Simulation summary

formula	space group	system	measured	theory	remark	result
NdVO4	P6222	-	NdVO4 (I41/amd): optical gap = 3.72 eV (at room temperature, by reflectance and optical absorption, on a single crystal)	r2SCAN meta-GGA	4f levels left out	calculated minimum direct band gap 3.72 eV
Rh epilayer grown at 0.05 monolayers/s on a (100)-oriented Rh substrate at 530 K	-	-	-	PBE hop and exchange barriers with kinetic Monte Carlo	-	atoms exchanged into the seed 0.0 %
SnSe, doped with 10^18.92 cm⁻³ Na, grown at 340 °C with anion share 1	-	-	-	VASP (PBEsol with hybrid band edges)	in holes, at the solubility limit	log10 of the doping limit per cubic centimeter 19.58
Nd1 Rh1 Si1	P4/nmm, tetragonal	-	-	r2SCAN meta-GGA	4f moments left out	maximum on-site magnetic moment 0.09 μB; volume magnetization μ_0M 0.05 T; absolute value of the spin polarization at E_F 49 %; ferromagnetic stabilization energy relative to the lowest competing magnetic order 18 meV per magnetic atom
SiC (polytype 4H, dopant Ga, dopant concentration 10^17/cm³, growth temp. 1425 °C, anion share 0.3)	-	-	-	our DFT code (r2SCAN)	an upper limit	log₁₀ of the concentration of compensating charges in cm⁻³ 12
Er2 Li1 N1 S2	P-3m1, trigonal	-	-	r2SCAN meta-GGA	-	weighted surface energy of the Wulff shape 0.61 J/m2; Wulff area ratio A_{hkl}/A_total for the dominant form 60 %; equilibrium crystal shape (ECS) flatness 1.48; elongation of the equilibrium crystal shape 1; equilibrium crystal shape (ECS) sphericity Ψ 0.86; formation energy of a 5 nm nanoparticle -1.929 eV atom⁻¹
TlSi3As3	Pbam	(010) surface	-	r2SCAN+rVV10	-	depth of the valence band maximum below the vacuum level in semilocal DFT 4.11 eV; semilocal electron affinity χ = E_vac − E_C 3.62 eV
Cs1 Ge2 Pd1 Pt1	I4mm, tetragonal	-	-	r2SCAN+rVV10	-	volume 25.9 Å^3/atom
Au1 Ba2 Ga1	Amm2, orthorhombic	(001) slab	-	r2SCAN meta-GGA	-	surface energy σ 0.35 J/m2
Ag1 Pd1 Ra2	Amm2, orthorhombic	-	-	r2SCAN meta-GGA	-	heat of formation -0.34 eV atom⁻¹
Si: silicon with 3 C, 1 O and 1 H added, in charge state −1, structure f2b5e7	-	-	-	our DFT code (PBEsol)	-	relative energy (starting structure = 0) -1.17 eV
Pa3U	Pm-3m	-	-	DFT (PBE)	-	calculated density 15.78 g/cm³; cohesive energy per atom 6.68 eV atom⁻¹; electronic DOS g(E_F) 2.48 per eV per atom
Ge2 Ru5 Ti1 V2	P4/nmm, tetragonal	(001) slab	-	RPBE	-	E_ad of N using RPBE 0.00 eV
Pa3 Te1	Pm-3m, cubic	(111) slab	-	DFT (PBE)	-	surface energy σ 1.25 J/m2
Ba1 Sb1 Sr1	I4/mmm, tetragonal	(101) slab	-	r2SCAN+rVV10	-	work function Φ 2.28 eV
10-micron film of 2H SiC doped to a level of 7 x 10^15 per cm³	-	-	-	VASP (PBE)	-	breakdown voltage 1010 V; peak breakdown field 1.63 MV/cm; field giving 10⁴ impact ionizations per electron per centimeter 1.77 MV/cm